Computed values

r2SCAN+rVV10 gives 4H-NbSe2 in P-6m2 an atomic volume of 22.4 Å3/atom. As measured, NbSe2 (P-6m2) has a volume of 22.24 Å³/atom (diffraction).
r2SCAN+rVV10 predicts that Sr3EuCl8 in I4/mmm has an atomic volume of 27.8 Å3/atom.
r2SCAN+rVV10 gives CsAuSiSe3 in C2/m an atomic volume of 31.2 Å3/atom.
r2SCAN+U predicts that FeIn3Ti2O10 in P21 has an atomic volume of 11.4 Å3/atom.
r²SCAN predicts that PtRb2Cs2O4 in C2/m has an atomic volume of 22.7 Å3/atom.
r²SCAN predicts that CrCoRuAl in F-43m has an atomic volume of 12.4 Å3/atom.
r²SCAN gives WGdB4 in Pbam an atomic volume of 10.7 Å3/atom.
r²SCAN predicts that GaZrSc2 in P4/mmm has an atomic volume of 21.0 Å3/atom.
r2SCAN+rVV10 gives Al2MgTeSe3 in P1 an atomic volume of 26.9 Å3/atom.
r2SCAN+rVV10 gives C12H14N2O in P-1 an atomic volume of 8.6 Å3/atom.
r2SCAN+rVV10 predicts that NOF in P2_12_12_1 has an atomic volume of 13.4 Å3/atom.
r²SCAN gives InNiLa in Pnma an atomic volume of 22.2 Å3/atom.
r2SCAN+rVV10 predicts that Sn2TiCuS5 in Cmc2_1 has an atomic volume of 20.2 Å3/atom.
r²SCAN predicts that Al2Ni4Ca3 in C2/m has an atomic volume of 18.8 Å3/atom.
r2SCAN+U gives FeOF in Pnma an atomic volume of 12.0 Å3/atom.
r2SCAN+U predicts that Co5Ba5O13F in Cc has an atomic volume of 14.3 Å3/atom.
r²SCAN gives AlGa4Mg in P6/mmm an atomic volume of 17.6 Å3/atom.
r²SCAN gives SnInRu in P4/nmm an atomic volume of 20.4 Å3/atom.
r²SCAN predicts that Pd3Sc2Y in P4/mmm has an atomic volume of 19.0 Å3/atom.
r2SCAN+rVV10 predicts that TcSe3O4 in Pm has an atomic volume of 20.4 Å3/atom.
r2SCAN+rVV10 predicts that C18H22N2O10 in P-1 has an atomic volume of 8.5 Å3/atom.
r2SCAN+U gives Zn2Mn2Nb2O9 in P-3c1 an atomic volume of 11.4 Å3/atom. Measurements on Zn2Mn2Nb2O9 (P3c1) find a volume of 11.46 Å³/atom (diffraction).
r²SCAN predicts that CuNiZr in I4mm has an atomic volume of 14.8 Å3/atom.
r2SCAN+rVV10 gives C6H18B3Cl6N3Si3 in R3c an atomic volume of 12.6 Å3/atom. In experiments on it, the volume is 13.68 Å³/atom (diffraction).